Simulation summary

B27 YCu; r²SCAN; DOS near E_F (about ±0.2 eV): 0.661 states/eV per atom
CrFeAs2 (space group P-3m1), +1.5% biaxial strain in the (0001) plane; WC; DOS near E_F (about ±0.2 eV): 0.698 states/eV per atom; mean magnitude of the group velocity on the Fermi surface: 3.137 10⁵ m/s; spin polarization P close to the Fermi level: 50.26 %; largest atomic spin magnetic moment: 2.500 Bohr magnetons
ZrN (space group P63/mmc, #194); TPSS; DOS near E_F (about ±0.2 eV): 0.277 states/eV per atom
Fe2LuSi2 (space group I4/mmm); GGA-PBEsol; DOS near E_F (about ±0.2 eV): 0.906 states/eV per atom; directionally averaged bare plasma frequency: 4.115 eV; bare in-plane plasma frequency ω_p,ab: 3.655 eV; intraband plasma energy for polarisation parallel to the c axis: 4.909 eV; (ρλ)_avg over directions: 10.12 10⁻¹⁶ Ω m²; ρ_0λ within the basal plane: 11.80 10⁻¹⁶ Ω m²
rock salt CrN; GGA-PBE (remark: not the ground state); DOS near E_F (about ±0.2 eV): 1.124 states/eV per atom; mean magnitude of the group velocity on the Fermi surface: 2.131 10⁵ m/s; spin polarization P close to the Fermi level: 73.30 %; shear modulus (VRH average): 105.3 GPa; Young's modulus E in the Hill approximation: 270.1 GPa; elastic modulus C11: 378.7 GPa [experimental value: Young's modulus 400 GPa (298 K); CrN (Fm-3m): C11 540 GPa (film, X-ray diffraction strain analysis of a polycrystalline coating)]
Hf2Ti3N5 (space group I4/mmm, #139), +1.2% axial strain in the [001] direction; GGA-PBE; DOS near E_F (about ±0.2 eV): 0.394 states/eV per atom; elastic strain energy: 2.248 meV/atom; σ (uniaxial, tension positive): 5.375 GPa
MnFe2 (space group Fmmm, #69), -4.5% biaxial strain in (001), no Poisson relaxation; GGA-PBEsol; DOS near E_F (about ±0.2 eV): 1.168 states/eV per atom; mean magnitude of the group velocity on the Fermi surface: 3.382 10⁵ m/s; spin polarization P close to the Fermi level: 25.90 %; largest atomic spin magnetic moment: 1.872 Bohr magnetons; elastic strain energy: 92.77 meV/atom; mean biaxial stress (tension positive): -34.94 GPa
ZrPt3Si3Ge (space group Pm, #6), biaxially strained by +2% in the (001) plane; GGA-PBE; DOS near E_F (about ±0.2 eV): 0.389 states/eV per atom